Calculated properties

Within Boltzmann equation in PET-MAD, on a structure that the potential relaxed and DFT didn't, Ag2GeS3 (Cmc21, orthorhombic) (temperature: 300) is found to have an average phonon linewidth-to-frequency ratio at 300 K from the Boltzmann transport equation with a machine-learned interatomic potential of 14.74 %.

Within r²SCAN, the (100) surface of FeAl6 (Cmcm) (no spin) is found to have a specific surface energy of 1.30 J/m².

Within a Pourbaix diagram (r²SCAN, with tabulated energies of ions and oxides), Ti6Ni7 (I4/mmm, tetragonal) (pH: 7) is found to have an energy above the Pourbaix hull at pH = 7 and E = 1.23 V of 5.22 eV per atom, a fraction of non-O, non-H atoms dissolved or released as gas at pH 7 and 1.23 V of 54 % and a V(O-containing solid products)/V(parent) at pH 7, E = 1.23 V of 1.1.

Within r²SCAN+rVV10, Ag2Ga2TeSe3 (C2) is found to have a V/N of 25.8 Å^3/atom.

Within r²SCAN, the (31-1) Ba2LaTaO6 surface (C2/m, monoclinic) is found to have a specific surface energy of 0.99 J/m².

Sr3CaO4 (Cmmm, orthorhombic) was studied in HSE06, where its calculated band-gap energy equals 4.81 eV.

D022 NbAl3 was studied in r²SCAN, where its incompressibility equals 136 GPa.

LiPt (P-6m2, hexagonal) was studied in r²SCAN, where its calculated band-gap energy equals 0.00 eV.

Within r²SCAN, Lu5Ge4 (Cmce) is found to have a plasma energy ħω_p (r2SCAN) of 2.68 eV, an electrical resistivity of a square nanowire 8 nm wide at 300 K (r2SCAN) of 65.5 μΩ cm, a Ziman resistivity ρe-ph at T = 77 K (r²SCAN) of 11.95 μΩ cm, a Drude momentum relaxation time at T = 300 K calculated with r²SCAN of 10.5 fs, a phonon-limited (1/ρ)(dρ/dT) at T = 300 K from r2SCAN of 0.351 % per K and a ρ_max/ρ_min over crystal directions of 4.60.

PS2 (P21) was studied in perturbation theory (r²SCAN), where its ε∞ (AMSET input) equals 6.2.

Nb5W3 (R-3m, rhombohedral) was studied in r²SCAN, where its ΔHf equals -0.03 eV per atom.

Mn3SiN (I4/mcm, tetragonal) was studied in r²SCAN, where its total magnetic moment per atom equals 0.43 μB per atom.

Mg2SnSiN4 (Pmn21, orthorhombic) (donors: 10, acceptors: 10, bias: 0.3) was studied in Kwant, on bands from r²SCAN with spin-orbit coupling, where its tunnelling current density under 0.3 V reverse bias equals -0.5 log₁₀ of A/cm², its area-specific tunnel resistance at V = 0 equals 1.9 log₁₀ of Ω cm² and its J_peak (forward tunnelling) equals -3.63 log₁₀ of A/cm².

Within PBEsol, the (001) Ho5Tl2Sb2 surface (Cmce, orthorhombic) is found to have a specific surface energy of 1.11 J/m².

Within HSE06, Hf2TiO6 (P42/mnm, tetragonal) is found to have a ΔHf of -3.44 eV per atom.

cubic SrMoO3 was studied in r²SCAN, for the best-conducting or the mean polarisation, where its energy of the first plasmon for the polarisation of highest conductivity or averaged over polarisations equals 2.50 eV.

Sc2Ti2O7 (C2/m, monoclinic) was studied in PBE0, where its V/N equals 13.0 Å^3/atom.

Within r²SCAN, TaNbCu2Al2 (Amm2, orthorhombic) is found to have a total magnetic moment per atom of 0.00 μB per atom.

Within r²SCAN, the (010) surface of MgAg3Sn (Cmcm) is found to have a specific surface energy of 0.74 J/m².

Within r²SCAN, the (130) Zr2FeNi6 surface (C2/m, monoclinic) is found to have a specific surface energy of 2.35 J/m².

Within r²SCAN, the (201) NdPd2Sn2 surface (P4/nmm, tetragonal) is found to have a WF of 3.90 eV.

Within HSE06, ZnBeO2 (I-42d, tetragonal) is found to have an electron Fermi-surface complexity factor calculated with the HSE06 hybrid functional of 1, an effective mass m* of electrons along the axis of smallest mass from the HSE06 hybrid functional of 0.39 m_0, a HSE06 electron effective mass along the heaviest direction of 0.42 m_0, a min[E_CB2(k) − E_CB1(k)] for k near the CBM (HSE06) of 2.76 eV, an assured Nv*K* for electrons (HSE06) of 1 and an assured electron DOS mass mde calculated with the HSE06 hybrid functional of 0.39 m_0.

AgGaAl4S8 (F-43m, cubic) was studied in r²SCAN, where its ΔHf equals -1.05 eV per atom.

CeTa2O6 (P4/mmm, tetragonal) was studied in r²SCAN, where its crystallographic density Dx equals 7.98 g cm⁻³, its energy relative to the most stable decomposition products equals 41 meV per atom, its E_coh equals 7.36 eV per atom and its Fermi-level density of states equals 0.60 per eV per atom.

the (10-14) Ga3S surface (R-3m, rhombohedral) was studied in r²SCAN+rVV10, where its WF equals 4.15 eV.

Within HSE06, NaRa3Ti5Ta3O21 (Cmc21, orthorhombic) is found to have a calculated band-gap energy of 3.78 eV.

Ti3Nb2Mo (P21/m, monoclinic) was studied in r²SCAN, where its r.m.s. velocity on the Fermi surface equals 2.83 10⁵ m/s, its plasma frequency along the a axis equals 4.13 eV, its ħω_p,b equals 3.21 eV and its unscreened plasma frequency along c equals 3.15 eV.

BiSe2 (C2/m, monoclinic) was studied in HSE06+D3, where its total magnetic moment per atom equals 0.00 μB per atom.

InAsTe3 (P21/c, monoclinic) was studied in r²SCAN, where its V/N equals 34.9 Å^3/atom.

Within r²SCAN, the (130) Sc3AuO surface (Imma, orthorhombic) is found to have a WF of 3.10 eV.

Within r²SCAN, TaRh6In5 (Cmmm, orthorhombic) is found to have an incompressibility of 178 GPa.

B1 ZrC was studied in phonons alone in r²SCAN, at 300 K, where its r2SCAN electron mean free path at 300 K, including any spin-orbit correction equals 20.5 nm and its resistivity due to electron-phonon scattering at 300 K equals 18.22 μΩ cm. Measurements on it find a resistivity of 61 μΩ cm (NaCl type (B1), 300 K, 98% dense).